Simulation summary

Compound	Space group	System	Method	Remark	Result	measured
In2B3N5	I-4m2	-	GGA-PBEsol	-	calculated direct gap E_g,dir 0.574 eV	-
zinc-blende InSb	-	+0.8% (110) biaxial strain	HSE06	-	calculated direct gap E_g,dir 0.230 eV	unstrained InSb (sphalerite, F-43m): band gap 0.18 eV (at Γ)
orthorhombic Ga3AlPAs3	Pmm2	in the unit cell of Ga3AlPSb3	HSE12s+SOC	-	calculated direct gap E_g,dir 0.476 eV	-
rhombohedral Sr4HgPb2	R-3m	-	HSE06	-	calculated direct gap E_g,dir 0.506 eV	-
triclinic C2H6N10O2	P-1	-2% (001) biaxial strain	r2SCAN+D4	-	calculated direct gap E_g,dir 3.575 eV	-
hexagonal Na2SeS	P6_3mc	+1.6% biaxial strain in (10-10), no Poisson relaxation	GLLB-SC	-	calculated direct gap E_g,dir 2.133 eV	-
orthorhombic PbMgSe2	Pmmn	+4.5% shear, axes [010] and [100]	r2SCAN+rVV10	-	calculated direct gap E_g,dir 1.668 eV	-
chalcopyrite AgAlSe2	-	+0.5% (001) biaxial strain	HSE06	-	calculated direct gap E_g,dir 2.318 eV; strain energy 0.197 meV atom⁻¹; direction-averaged in-plane stress σ_ip (positive for tension) 0.270 GPa	unstrained AgAlSe2 (I-42d): band gap 2.7 eV (powder, diffuse reflectance)
tetragonal CaTiN2	I4_1/amd	-	HSE12s	doubtful	calculated direct gap E_g,dir 0.515 eV	-
Bi2Sb2SeTe5	Cm	-	PBEsol+D3	-	calculated direct gap E_g,dir 0.252 eV	-
monoclinic Ge	C2/m	-	HSE06	-	calculated direct gap E_g,dir 0.841 eV	-
monoclinic K2ZrTiO6	Cm	-0.8% uniaxial strain parallel to [100]	DD-r2SCANH	-	calculated direct gap E_g,dir 5.114 eV	-
tetragonal KMg4PAs2	P4/mmm	pressure: 2 GPa	QSGW	-	calculated direct gap E_g,dir 2.017 eV	-
rhombohedral In3Ga4P4As3	R3m	-1.5% (0001) biaxial strain	r²SCAN	-	calculated direct gap E_g,dir 0.553 eV	-
monoclinic ZrO2	P21/c	+1.5% shear strain between [010] and [100]	evGW@r2SCAN	-	calculated direct gap E_g,dir 5.918 eV	unstrained ZrO2 (monoclinic, P21/c): smallest direct gap 5.3 eV (electron energy loss spectroscopy)
cubic ScAlBr6	Fm-3m	in the unit cell of ScGaBr6	HSE06	-	calculated direct gap E_g,dir 2.465 eV	-